First-principles data

AgCuIn2S4 (I-4) by HSE06 => computed smallest direct band-gap energy E_g,dir 1.25 eV, computed electronic band gap E_g with SOC included 1.24 eV
magnesium zinc oxide MgZn4O5 (P3m1, trigonal) by HSE06 => computed smallest direct band-gap energy E_g,dir 2.73 eV; vs lab value: Zn0.8Mg0.2O (alloy, Fm-3m): smallest direct gap 4.73 eV (film, abstract says band gap)
sodium uranium titanium oxide Na2UTiO6 (P2_1/c, monoclinic) by HSEsol => computed smallest direct band-gap energy E_g,dir 3.99 eV, crystal density 5.99 g/cm3, energy relative to competing phases 45 meV/atom
erbium tin oxide Er2Sn2O7 (Fd-3m, cubic) by HSE06 (remark: 4f levels left out) => computed smallest direct band-gap energy E_g,dir 4.55 eV, computed electronic band gap E_g with SOC included 4.53 eV
KYMnWO6 (P2_1, monoclinic) by HSE06 => computed smallest direct band-gap energy E_g,dir 3.48 eV, computed electronic band gap E_g with SOC included 3.30 eV
In4GeSb2Te (I-42m, tetragonal) by r2SCAN => computed smallest direct band-gap energy E_g,dir 0.07 eV, computed electronic band gap E_g with SOC included 0.00 eV
CdC6O4N2H2 (P2_1/c, monoclinic) by HSE06 => computed smallest direct band-gap energy E_g,dir 3.76 eV
LiCu2SbS4 (I-42m) by r2SCAN => computed smallest direct band-gap energy E_g,dir 0.41 eV
beta-NaFeO2-type MgSnN2 by HSE06 => computed smallest direct band-gap energy E_g,dir 2.27 eV; vs lab value: MgSnN2 (alloy, Fm-3m): band gap 2.3 eV
Th2S3-type Ti2O3 (Pnma, orthorhombic) by HSE06 => computed smallest direct band-gap energy E_g,dir 0.96 eV
barium copper indium sulfide BaCuInS3 (Cmcm, orthorhombic) by r2SCAN => computed smallest direct band-gap energy E_g,dir 0.69 eV
Cs2SiS3 (C2/m, monoclinic) by HSE06 => computed smallest direct band-gap energy E_g,dir 4.08 eV
beta-La2WO6 (P2_12_12_1, orthorhombic) by HSE06 => computed smallest direct band-gap energy E_g,dir 4.81 eV
Rb2SiAs2 (Ibam, orthorhombic) by HSE06 => computed smallest direct band-gap energy E_g,dir 2.18 eV
Lu2HgO4 (C2/m) by HSE06 => computed smallest direct band-gap energy E_g,dir 3.60 eV, computed electronic band gap E_g with SOC included 3.56 eV
mullite-type PrMn2O5 by HSE06 (remark: 4f levels left out) => computed smallest direct band-gap energy E_g,dir 3.40 eV